crystal & space group & system & theory & remark & result & lab value \\
\hline
Al2Ga2MgZnO8 & Imm2, #44 & - & r2SCAN+rVV10 & - & energy of formation -2.7 eV per atom & - \\
Li4Zn4As3P & P-43m & neutral Li-on-Zn antisite, 24-atom cell & PBE & - & calculated widest gap near the Fermi level 1.002 eV; calculated gap between filled and empty levels 0.000 eV & - \\
wolframite-type ZnWO4(001) & - & film 9.9 angstroms in thickness & PBEsol & - & calculated band gap 2.9 eV & - \\
ordered Sn0.5Ge2.5N4 & Pm, #6 & - & revPBE & doubtful: it includes the strain energy of another functional's geometry & energy of formation 0.2 eV per atom & - \\
ordered AlP0.6As0.4(100) & Imm2, #44 & film 7.9 angstroms in thickness & r2SCAN & doubtful: it includes the strain energy of another functional's geometry & surface energy 1.0 J/m² & - \\
Hf2ZrC3 & Immm & - & PBE & - & density of states within about 0.2 eV of the Fermi level 0.143 states/eV per atom & - \\
Rh2O3(II)-type In2O3 & - & - & MACE-MPA-0+D3(BJ) (machine-learned potential) & - & volume 13 Å³ per atom & In2O3 (R-3c): volume = 12.61 Å³/atom (diffraction) \\
zinc-blende GaAs & F-43m & (110) surface, 16.3 Å film & MACE-MPA-0 (machine-learned potential) & - & surface energy 0.6 J/m² & surface energy = 0.86 J/m² (zinc-blende, (110) face) \\